Simulation summary

Crystal  Space group  Case  experiment  Theory  Remark  Result
monoclinic Zr2Ti3Si4(010) slab  #14  6.8 Å thick layer  -  DFT (r2SCAN)  -  DOS within ~0.2 eV of EF 0.807 states/eV per atom
MgAuSb  -  (110) film, ~11 Å thick, indexed on the ordered crystal's axes, outermost Mg replaced by Sn  -  TASK  doubtful  DOS within ~0.2 eV of EF 0.220 states/eV per atom
orthorhombic WIrO4(010) slab  #65  13.4 Å thick layer  -  rev-vdW-DF2  -  DOS within ~0.2 eV of EF 0.338 states/eV per atom
SrMgPd2  R-3m  (11-20) surface, 4.5 Å film  -  hybrid DFT (HSE06)  -  DOS within ~0.2 eV of EF 0.410 states/eV per atom
tetragonal ZrTi2V2N5(110) slab  #139  8.5 Å thick layer  -  hybrid DFT (HSE06)  -  DOS within ~0.2 eV of EF 0.380 states/eV per atom
PrAgSb2  P4/nmm  -  ordered moment = 2.95 μB (for Pr, 1.4 K, neutron powder diffraction)  optB86b-vdW+U+SOC  -  DOS within ~0.2 eV of EF 0.279 states/eV per atom; maximum atom-resolved spin moment 1.889 μB; maximum absolute local orbital moment 1.336 μB
Ba2GaSn6  Fm-3m  (110) surface, 7.2 Å film  -  DFT (r2SCAN)  doubtful  DOS within ~0.2 eV of EF 0.528 states/eV per atom
BaUTe4  C2/m  (100) surface, 12.3 Å film  -  DFT (r2SCAN)  -  DOS within ~0.2 eV of EF 0.442 states/eV per atom; spin polarization P close to the Fermi level 69.90 %; maximum atom-resolved spin moment 2.514 μB